First-principles data

Crystal & Space group & Case & Theory & Remark & Volume [Å³/atom] & experiment \\
\hline
Ni2 Pd1 & Immm, No. 71 & - & PET-OMat-S (machine-learned potential) & - & 12.4 & - \\
CsTe2O6 & Fd-3m & - & MACE-MPA-0 (machine-learned potential) & - & 16.4 & volume = 15.27 Å³/atom (233 K, diffraction) \\
beta-strontium disilicide & - & - & DFT-LDA & - & 21.5 & volume = 22.63 Å³/atom (diffraction) \\
diniobium carbide (Nb$_{2}$C) & Pnma, No. 62 & +0.75% (001) biaxial strain & GGA-PBEsol & - & 13.8 & - \\
Fe2 Ni5 Pt1 & P4/mmm, No. 123 & uniaxially strained by -0.5% along [001] & GGA-PBEsol & - & 11.3 & - \\
RhIrNiAl & R3m & - & GGA-PBE & - & 13.6 & - \\
Cr3 Pt5 Ta4 & Amm2, No. 38 & - & GGA-PBE & - & 15.7 & - \\
Hf1 S2 Se2 Sn1 & Pm, No. 6 & - & PET-OMAD-S+D3(BJ) (machine-learned potential) & - & 22.2 & - \\
Mo2 Ta1 W1 & P2/m, No. 10 & - & SevenNet-l3i5 (machine-learned potential) & - & 16.5 & - \\
Fe2 Ni8 Pd1 Pt1 & Pm, No. 6 & - & SevenNet-l3i5 (machine-learned potential) & - & 11.7 & - \\
Ni1 Pd2 Pt1 Si4 & Pm, No. 6 & - & SevenNet-l3i5 (machine-learned potential) & - & 14.4 & - \\
Cs1 S3 Ta1 & P6$_{3}$mc, No. 186 & +2% (0001) biaxial strain & PET-OMat-S (machine-learned potential) & - & 31.2 & - \\
gamma-copper(I) iodide & F$\bar{4}$3m, No. 216 & +1% (111) biaxial strain & GGA-PBE & doubtful & 28.9 & unstrained CuI (F-43m): volume = 27.74 Å³/atom (diffraction) \\
dinickel germanide (Ni$_{2}$Ge) & P6$_{3}$/mmc, No. 194 & uniaxially strained by +1% along [0001] & PET-OMAD-S (machine-learned potential) & - & 11.5 & - \\
MgZn3O4 & P-43m & -1.5% uniaxial strain along [001] & GGA-PBE & - & 12.3 & - \\
Li1 P1 Ru1 & P$\bar{6}$2m, No. 189 & - & PET-OMat-S (machine-learned potential) & - & 12.8 & - \\
Fe1 La2 O6 Sc1 & P4/mmm, No. 123 & - & DFT-LDA & - & 11.7 & - \\
Ge1 Mg1 Y1 & Cmcm, No. 63 & - & DFT-LDA & - & 21.3 & - \\
BiTeCl & P63mc & - & PBE+D3(BJ) & - & 32.4 & - \\
CuAu3 & Pm-3m & - & WC & - & 15.9 & volume = 17.07 Å³/atom (diffraction) \\
silica (SiO$_{2}$) & Fddd, No. 70 & uniaxially strained by +0.5% along [100] & BKS (force field) & - & 13.8 & unstrained SiO2 (P3221): volume = 12.58 Å³/atom (298 K, diffraction) \\
Au1 Br6 Cs2 In1 & Fm$\bar{3}$m, No. 225 & - & AM05 & - & 33.2 & - \\
Y2CoAl8 & P4/mmm & at 5 GPa & GGA-PBE & - & 17.1 & - \\
Sb1 Te4 Y1 & P$\bar{6}$m2, No. 187 & 1.5 GPa & GGA-PBEsol & - & 30.9 & - \\
Ge1 Si3 & R3m, No. 160 & +1% (0001) biaxial strain & GGA-PBE & - & 21.5 & - \\
In5 N6 Sc1 & P31m, No. 157 & - & GFN1-xTB (tight binding) & - & 14.6 & - \\
W2Hf2S5Se3 & P3m1 & - & PBE+D3(BJ) & - & 20.2 & - \\
Ag1 F6 Si1 & P$\bar{1}$, No. 2 & - & PET-MAD-S 1.6 (machine-learned potential) & - & 12.2 & - \\
K1 O6 Sc1 Sn2 & P4/mmm, No. 123 & - & GGA-PBEsol & - & 12.8 & - \\
Mg1 Te2 Zn1 & P$\bar{4}$m2, No. 115 & - & DFT-LDA & - & 30.1 & - \\
ZrSnS4 & Cmmm & - & PET-OMat-S (machine-learned potential) & - & 23.7 & - \\
As2 B3 Ga1 N2 & P3m1, No. 156 & - & PET-OMAD-S (machine-learned potential) & - & 11.1 & - \\